DFT results

Compound & Symmetry & Theory & Volume [Å³/atom] & observed \\
\hline
Fe$_5$Ge$_3$ & Im-3m, no. 229 & rVV10 & 11.9 & - \\
ZnHgSTe & Cm, no. 8 & r2SCAN & 27.0 & - \\
Ga$_2$In$_6$PNAs$_6$ & P1, no. 1 & PBEsol & 24.6 & - \\
diamond-cubic Ge & Fd-3m & PBEsol & 23.0 & volume = 22.64 Å³/atom (298 K, diffraction) \\
GaCd$_2$AgSe$_4$ & Fmm2, no. 42 & r2SCAN & 26.9 & - \\
SrCaCl4 & Cmmm & SCAN+rVV10 & 30.4 & - \\
TiHfO$_4$ & I4$_1$md, no. 109 & PBE0 & 11.4 & - \\
Ti3ZnN & P63/mmc & PET-OMAD-S (machine-learned potential) & 13.3 & - \\
SrBaO$_4$ & Pmmm, no. 47 & SevenNet-l3i5 (machine-learned potential) & 17.3 & - \\
In$_5$Y$_4$Sr & P4/mmm, no. 123 & r2SCAN & 27.7 & - \\
Si4As3NO2 & P1 & PBEsol & 17.8 & - \\
trigonal Cs2TaCl6 & #164 & MS2 & 30.5 & Cs2TaCl6 (Fm-3m): volume = 30.10 Å³/atom (200 K, diffraction) \\